First-principles data

TiRhPdCu in Pmmm by PET-OMat-S (machine-learned potential) -> mean atomic volume 14.0 Å3/atom
Ca2MgSi3 in R-3m by PET-MAD-S 1.6 (machine-learned potential) (remark: without LO-TO splitting) -> highest optical phonon frequency at Γ 393 cm⁻¹
Sr2ZrPbO6 in P21/c by rSCAN -> calculated energy band gap 2.82 eV
MgAg2GeS4 in P-42m by r2SCAN -> Voigt–Reuss–Hill shear modulus 17.45 GPa, polycrystalline Young's modulus (Hill) 47.80 GPa, elastic stiffness c11 74.28 GPa, elastic stiffness c12 55.54 GPa, elastic stiffness c13 52.57 GPa
MgY3C in Pm-3m by MACE-MPA-0 (machine-learned potential) -> Voigt–Reuss–Hill shear modulus 38.72 GPa, polycrystalline Young's modulus (Hill) 96.82 GPa, elastic stiffness c11 108.6 GPa, elastic stiffness c12 42.62 GPa, elastic stiffness c44 43.08 GPa, ν (Hill average) 0.250
InS (indium monosulfide) in Pnnm, (100) in-plane biaxial strain of -3.6% by r2SCAN -> distance from S to its farthest first-shell neighbor 2.528 angstrom, strain along the (100) plane normal 7.494 %
BaSiN2 in I-42d by LDA -> calculated energy band gap 2.11 eV; vs measured: BaSiN2 (Cmce): band gap 4.1 eV (powder, diffuse reflectance)
Ta2NbGe6 in C222 by HISS -> mean atomic volume 15.7 Å3/atom
delafossite PdCoO2 in R-3m by PET-MAD-S 1.6 (machine-learned potential) -> lowest q = 0 optical phonon frequency ν_opt (minus sign if imaginary) 151.9 cm⁻¹
SrGaB2O6 in R-3, -1% biaxial strain in the (0001) plane by r2SCAN -> DOS within ~0.2 eV of EF 0.684 states/eV per atom, E_strain 1.277 meV per atom, average in-plane stress (tensile positive) -2.029 GPa
K2MgZnF6 in Fm-3m by r2SCAN -> conduction-band effective mass 0.53 m0
RuCo2Ga in Fm-3m, at the lattice parameters of FeCo2Ga by PBEsol+DMFT -> maximum long-time d-shell magnetic moment in the paramagnetic phase 0.849 Bohr magnetons, maximum instantaneous local moment of a d shell 1.595 Bohr magnetons, QP mass enhancement 2.365